Simulation summary

When Cu13Cd2Sn3 (I-4m2) is calculated with r²SCAN, quasi-harmonic to first order, the αV/3 at 300 K (r2SCAN) is 20.2 ×10⁻⁶ K⁻¹, the r2SCAN Grüneisen parameter γ at 300 K is 2.54 and the constant-volume thermal pressure coefficient at 300 K from the r2SCAN functional is 7.15 MPa/K.

We ran r²SCAN, quasi-harmonic to first order on ScCoC2 (#129) and found that its αV/3 at 300 K (r2SCAN) is 7.3 ×10⁻⁶ K⁻¹, its mean αL (r²SCAN, 300–1000 K) is 8.8 ×10⁻⁶ K⁻¹, its r2SCAN Grüneisen parameter γ at 300 K is 1.53 and its constant-volume thermal pressure coefficient at 300 K from the r2SCAN functional is 4.58 MPa/K.

We ran r²SCAN, quasi-harmonic to first order on spinel CdAl2S4 (#227) and found that its αV/3 at 300 K (r2SCAN) is 8.3 ×10⁻⁶ K⁻¹, its mean αL (r²SCAN, 300–1000 K) is 9.3 ×10⁻⁶ K⁻¹, its r2SCAN Grüneisen parameter γ at 300 K is 1.17 and its constant-volume thermal pressure coefficient at 300 K from the r2SCAN functional is 2.17 MPa/K.

We ran r²SCAN, quasi-harmonic to first order on PdPo (#194) and found that its αV/3 at 300 K (r2SCAN) is 14.1 ×10⁻⁶ K⁻¹, its mean αL (r²SCAN, 300–1000 K) is 14.4 ×10⁻⁶ K⁻¹, its r2SCAN Grüneisen parameter γ at 300 K is 2.29 and its constant-volume thermal pressure coefficient at 300 K from the r2SCAN functional is 4.01 MPa/K.

When PdGeO4 (#10) is calculated with r²SCAN, quasi-harmonic to first order, the αV/3 at 300 K (r2SCAN) is 6.3 ×10⁻⁶ K⁻¹, the mean αL (r²SCAN, 300–1000 K) is 8.1 ×10⁻⁶ K⁻¹, the r2SCAN Grüneisen parameter γ at 300 K is 1.41 and the constant-volume thermal pressure coefficient at 300 K from the r2SCAN functional is 4.10 MPa/K.

When Ba7Cl2F12 (#174) is calculated with r²SCAN, quasi-harmonic to first order, the αV/3 at 300 K (r2SCAN) is 22.3 ×10⁻⁶ K⁻¹, the r2SCAN Grüneisen parameter γ at 300 K is 1.89 and the constant-volume thermal pressure coefficient at 300 K from the r2SCAN functional is 3.75 MPa/K.

When LaMnAsO6 (#149) is calculated with r²SCAN, quasi-harmonic to first order, the αV/3 at 300 K (r2SCAN) is 3.9 ×10⁻⁶ K⁻¹, the mean αL (r²SCAN, 300–1000 K) is 5.2 ×10⁻⁶ K⁻¹, the r2SCAN Grüneisen parameter γ at 300 K is 0.76 and the constant-volume thermal pressure coefficient at 300 K from the r2SCAN functional is 1.86 MPa/K.

When YMnAsO6 (#149) is calculated with r²SCAN, quasi-harmonic to first order, the αV/3 at 300 K (r2SCAN) is 4.6 ×10⁻⁶ K⁻¹, the mean αL (r²SCAN, 300–1000 K) is 6.0 ×10⁻⁶ K⁻¹, the r2SCAN Grüneisen parameter γ at 300 K is 0.91 and the constant-volume thermal pressure coefficient at 300 K from the r2SCAN functional is 2.37 MPa/K.

When MoS2 (#194) is calculated with r²SCAN+rVV10, quasi-harmonic to first order (remark: relaxed again to a volume 9% larger than its try's), the αV/3 at 300 K (r2SCAN) is 7.4 ×10⁻⁶ K⁻¹, the mean αL (r²SCAN, 300–1000 K) is 8.0 ×10⁻⁶ K⁻¹, the r2SCAN Grüneisen parameter γ at 300 K is 0.45, the constant-volume thermal pressure coefficient at 300 K from the r2SCAN functional is 0.86 MPa/K, the αa (300 K, r2SCAN) is 6.1 ×10⁻⁶ K⁻¹ and the linear thermal expansion coefficient along the b axis at 300 K (r2SCAN) is 6.1 ×10⁻⁶ K⁻¹. In experiments on MoS2 (P63/mmc), the linear thermal expansion coefficient is 5.84 10⁻⁶/K (hexagonal, polycrystal, 300 to 810 K, pellet, 95% dense) and the linear thermal expansion coefficient is 1.9 10⁻⁶/K (hexagonal, in the basal plane, 300 to 1000 K).

When HoBO3 (#167) is calculated with r²SCAN, quasi-harmonic to first order, the αV/3 at 300 K (r2SCAN) is 2.7 ×10⁻⁶ K⁻¹, the mean αL (r²SCAN, 300–1000 K) is 3.7 ×10⁻⁶ K⁻¹, the r2SCAN Grüneisen parameter γ at 300 K is 0.51 and the constant-volume thermal pressure coefficient at 300 K from the r2SCAN functional is 1.19 MPa/K.

We ran r²SCAN, quasi-harmonic to first order on Mn5Ga2Al (#139) and found that its αV/3 at 300 K (r2SCAN) is 21.5 ×10⁻⁶ K⁻¹, its r2SCAN Grüneisen parameter γ at 300 K is 1.46 and its constant-volume thermal pressure coefficient at 300 K from the r2SCAN functional is 4.06 MPa/K.

We ran r²SCAN, quasi-harmonic to first order on NiCuAl2 (#123) and found that its αV/3 at 300 K (r2SCAN) is 13.0 ×10⁻⁶ K⁻¹, its mean αL (r²SCAN, 300–1000 K) is 14.0 ×10⁻⁶ K⁻¹, its r2SCAN Grüneisen parameter γ at 300 K is 1.95 and its constant-volume thermal pressure coefficient at 300 K from the r2SCAN functional is 5.93 MPa/K.

When Be6SiO8 (#121) is calculated with r²SCAN, quasi-harmonic to first order, the αV/3 at 300 K (r2SCAN) is 4.8 ×10⁻⁶ K⁻¹, the mean αL (r²SCAN, 300–1000 K) is 7.9 ×10⁻⁶ K⁻¹, the r2SCAN Grüneisen parameter γ at 300 K is 0.94 and the constant-volume thermal pressure coefficient at 300 K from the r2SCAN functional is 2.69 MPa/K.

We ran r²SCAN, quasi-harmonic to first order on fluorite-type CoSi2 (Fm-3m) and found that its αV/3 at 300 K (r2SCAN) is 8.2 ×10⁻⁶ K⁻¹, its mean αL (r²SCAN, 300–1000 K) is 9.4 ×10⁻⁶ K⁻¹, its r2SCAN Grüneisen parameter γ at 300 K is 1.68 and its constant-volume thermal pressure coefficient at 300 K from the r2SCAN functional is 4.73 MPa/K. In experiments on CoSi2 (Fm-3m), the linear thermal expansion coefficient is 10.04 10⁻⁶/K.

We ran r²SCAN, quasi-harmonic to first order on Fe7Ga (#229) and found that its αV/3 at 300 K (r2SCAN) is 11.8 ×10⁻⁶ K⁻¹, its mean αL (r²SCAN, 300–1000 K) is 12.7 ×10⁻⁶ K⁻¹, its r2SCAN Grüneisen parameter γ at 300 K is 1.86 and its constant-volume thermal pressure coefficient at 300 K from the r2SCAN functional is 5.92 MPa/K.

When WPt3 (#194) is calculated with r²SCAN, quasi-harmonic to first order, the αV/3 at 300 K (r2SCAN) is 7.8 ×10⁻⁶ K⁻¹, the mean αL (r²SCAN, 300–1000 K) is 8.0 ×10⁻⁶ K⁻¹, the r2SCAN Grüneisen parameter γ at 300 K is 2.59 and the constant-volume thermal pressure coefficient at 300 K from the r2SCAN functional is 6.90 MPa/K.

We ran r²SCAN, quasi-harmonic to first order on B21O24N5 (#155) (remark: relaxed again to a c axis 10% shorter than its try's) and found that its αV/3 at 300 K (r2SCAN) is 21.3 ×10⁻⁶ K⁻¹, its r2SCAN Grüneisen parameter γ at 300 K is 0.14 and its constant-volume thermal pressure coefficient at 300 K from the r2SCAN functional is 0.16 MPa/K.

When MoBO3 (R-3c) is calculated with r²SCAN, quasi-harmonic to first order, the αV/3 at 300 K (r2SCAN) is 3.5 ×10⁻⁶ K⁻¹, the mean αL (r²SCAN, 300–1000 K) is 4.7 ×10⁻⁶ K⁻¹, the r2SCAN Grüneisen parameter γ at 300 K is 0.74 and the constant-volume thermal pressure coefficient at 300 K from the r2SCAN functional is 1.89 MPa/K.

We ran r²SCAN, quasi-harmonic to first order on TbNbO4 (#13) and found that its αV/3 at 300 K (r2SCAN) is 7.2 ×10⁻⁶ K⁻¹, its mean αL (r²SCAN, 300–1000 K) is 8.3 ×10⁻⁶ K⁻¹, its r2SCAN Grüneisen parameter γ at 300 K is 1.35, its constant-volume thermal pressure coefficient at 300 K from the r2SCAN functional is 3.44 MPa/K, its αa (300 K, r2SCAN) is 7.2 ×10⁻⁶ K⁻¹ and its linear thermal expansion coefficient along the b axis at 300 K (r2SCAN) is 9.1 ×10⁻⁶ K⁻¹.

When YRh(BO3)2 (#155) is calculated with r²SCAN, quasi-harmonic to first order, the αV/3 at 300 K (r2SCAN) is 3.2 ×10⁻⁶ K⁻¹, the mean αL (r²SCAN, 300–1000 K) is 4.5 ×10⁻⁶ K⁻¹, the r2SCAN Grüneisen parameter γ at 300 K is 0.65 and the constant-volume thermal pressure coefficient at 300 K from the r2SCAN functional is 1.61 MPa/K.

We ran r²SCAN, quasi-harmonic to first order on MgAl2S4 (#63) and found that its αV/3 at 300 K (r2SCAN) is 7.2 ×10⁻⁶ K⁻¹, its mean αL (r²SCAN, 300–1000 K) is 8.2 ×10⁻⁶ K⁻¹, its r2SCAN Grüneisen parameter γ at 300 K is 0.42 and its constant-volume thermal pressure coefficient at 300 K from the r2SCAN functional is 0.64 MPa/K.

We ran r²SCAN, quasi-harmonic to first order on Eu2Cu3Ag6In8 (#166) and found that its αV/3 at 300 K (r2SCAN) is 21.3 ×10⁻⁶ K⁻¹, its r2SCAN Grüneisen parameter γ at 300 K is 2.34 and its constant-volume thermal pressure coefficient at 300 K from the r2SCAN functional is 4.70 MPa/K.

We ran r²SCAN, quasi-harmonic to first order on Zn2SiO4 (I-42d) and found that its αV/3 at 300 K (r2SCAN) is 2.3 ×10⁻⁶ K⁻¹, its mean αL (r²SCAN, 300–1000 K) is 3.7 ×10⁻⁶ K⁻¹, its r2SCAN Grüneisen parameter γ at 300 K is 0.39 and its constant-volume thermal pressure coefficient at 300 K from the r2SCAN functional is 1.00 MPa/K. In experiments on Zn2SiO4 (R-3), the linear thermal expansion coefficient is 3.2 10⁻⁶/K (ceramic, 293 to 1273 K). In experiments on Zn2SiO4 (willemite, R-3), the Grüneisen parameter is 0.52 (high-temperature limit, thermal expansion).

We ran r²SCAN, quasi-harmonic to first order on Cs2TlCuVTe4 (P212121) and found that its αV/3 at 300 K (r2SCAN) is 29.3 ×10⁻⁶ K⁻¹, its r2SCAN Grüneisen parameter γ at 300 K is 1.02 and its constant-volume thermal pressure coefficient at 300 K from the r2SCAN functional is 1.08 MPa/K.

We ran r²SCAN, quasi-harmonic to first order on LiTb4Ga6Al6 (#229) and found that its αV/3 at 300 K (r2SCAN) is 15.2 ×10⁻⁶ K⁻¹, its mean αL (r²SCAN, 300–1000 K) is 16.2 ×10⁻⁶ K⁻¹, its r2SCAN Grüneisen parameter γ at 300 K is 1.59 and its constant-volume thermal pressure coefficient at 300 K from the r2SCAN functional is 3.27 MPa/K.

We ran r²SCAN, quasi-harmonic to first order on Ge3N4 (I-43d) and found that its αV/3 at 300 K (r2SCAN) is 2.7 ×10⁻⁶ K⁻¹, its mean αL (r²SCAN, 300–1000 K) is 4.1 ×10⁻⁶ K⁻¹, its r2SCAN Grüneisen parameter γ at 300 K is 0.67 and its constant-volume thermal pressure coefficient at 300 K from the r2SCAN functional is 1.62 MPa/K.

We ran r²SCAN, quasi-harmonic to first order on PbCeN (#129) and found that its αV/3 at 300 K (r2SCAN) is 16.2 ×10⁻⁶ K⁻¹, its mean αL (r²SCAN, 300–1000 K) is 17.8 ×10⁻⁶ K⁻¹, its r2SCAN Grüneisen parameter γ at 300 K is 1.59 and its constant-volume thermal pressure coefficient at 300 K from the r2SCAN functional is 2.64 MPa/K.

We ran r²SCAN, quasi-harmonic to first order on wurtzite BeTe and found that its αV/3 at 300 K (r2SCAN) is 8.3 ×10⁻⁶ K⁻¹, its mean αL (r²SCAN, 300–1000 K) is 10.0 ×10⁻⁶ K⁻¹, its r2SCAN Grüneisen parameter γ at 300 K is 0.95 and its constant-volume thermal pressure coefficient at 300 K from the r2SCAN functional is 1.43 MPa/K. Measurements on BeTe (F-43m) find a linear thermal expansion coefficient of 7.66 10⁻⁶/K (300 K, handbook value).

When Li3P (#225) is calculated with r²SCAN+rVV10, quasi-harmonic to first order, the αV/3 at 300 K (r2SCAN) is 36.4 ×10⁻⁶ K⁻¹, the r2SCAN Grüneisen parameter γ at 300 K is 1.84 and the constant-volume thermal pressure coefficient at 300 K from the r2SCAN functional is 4.80 MPa/K.

We ran r²SCAN, quasi-harmonic to first order on Mg3Nb2O8 (#12) and found that its αV/3 at 300 K (r2SCAN) is 7.6 ×10⁻⁶ K⁻¹, its mean αL (r²SCAN, 300–1000 K) is 9.3 ×10⁻⁶ K⁻¹, its r2SCAN Grüneisen parameter γ at 300 K is 0.99 and its constant-volume thermal pressure coefficient at 300 K from the r2SCAN functional is 2.55 MPa/K.

We ran r²SCAN, quasi-harmonic to first order on Rb3KLi2Fe2F12 (#160) and found that its αV/3 at 300 K (r2SCAN) is 35.4 ×10⁻⁶ K⁻¹, its r2SCAN Grüneisen parameter γ at 300 K is 1.78 and its constant-volume thermal pressure coefficient at 300 K from the r2SCAN functional is 4.59 MPa/K.

When Cu5Sn (#216) is calculated with r²SCAN, quasi-harmonic to first order, the αV/3 at 300 K (r2SCAN) is 22.9 ×10⁻⁶ K⁻¹, the r2SCAN Grüneisen parameter γ at 300 K is 2.95 and the constant-volume thermal pressure coefficient at 300 K from the r2SCAN functional is 8.78 MPa/K.